tetragonal potassium sodium tin selenide K₃NaSn₃Se₈ in P4/nbm, No. 125 / r2SCAN+D3 / energy of formation: -0.94 eV per atom
bütschliite K₂Ca(CO₃)₂ / optB86b-vdW / volume: 13.6 Å³ per atom [experimental value: volume 13.83 Å³/atom (diffraction)]